First-principles data

crystal & space group & system & functional & volume [Å³/atom] & measured \\
\hline
Pb$_2$Zn$_2$BiSbF$_2$ & P4mm & - & BLYP & 24.8 & - \\
LaSbS$_2$F$_2$ & Pmn2$_1$ & biaxial ε$_∥$ = +2.25%, (001) plane & GGA-PBEsol & 18.9 & - \\
lead tin selenide Pb$_3$SnSe$_4$ & R-3m & biaxial ε$_∥$ = -3%, (0001) plane & HSE06 & 28.0 & - \\
Nb-Cu compound NbCu & P6$_3$/mmc & - & LDA & 15.6 & - \\
PdNiAuIn & Pmmm & -1% biaxial strain in the (001) plane & AM05 & 15.2 & - \\
Si$_3$C & R3m & at 2.5 GPa & GGA-PBEsol & 13.9 & - \\
Mg3HgO4 & P4/nmm & - & SevenNet-0 (machine-learned potential) & 11.4 & - \\
cristobalite-type BAsO$_4$ & - & biaxial ε$_∥$ = -1.2%, (110) plane & HSE06 & 11.5 & unstrained BAsO4 (I-4): volume = 11.26 Å³/atom (diffraction) \\
vacancy-ordered double perovskite Cs$_2$HfCl$_6$ & - & - & r²SCAN & 32.1 & - \\
hexagonal close-packed Ti & - & - & BEEF-vdW & 17.3 & volume = 17.66 Å³/atom (diffraction) \\
NaSeO$_4$ & P-1 & - & r²SCAN & 14.1 & - \\
MoSiSb & I4mm & - & TM & 16.6 & - \\
Sr2MnSnO6 & I4/m & - & r²SCAN & 12.1 & - \\
lanthanum scandium oxide LaScO$_3$ & R3c & - & GGA-PBEsol & 13.1 & LaScO3 (Pnma): volume = 13.31 Å³/atom (diffraction) \\
Pt$_2$Cd$_2$SSe$_3$ & R3m & - & SevenNet-l3i5 (machine-learned potential) & 20.5 & - \\
Tl$_2$ZnSiTe$_4$ & I-42m & - & vdW-DF-cx & 29.5 & - \\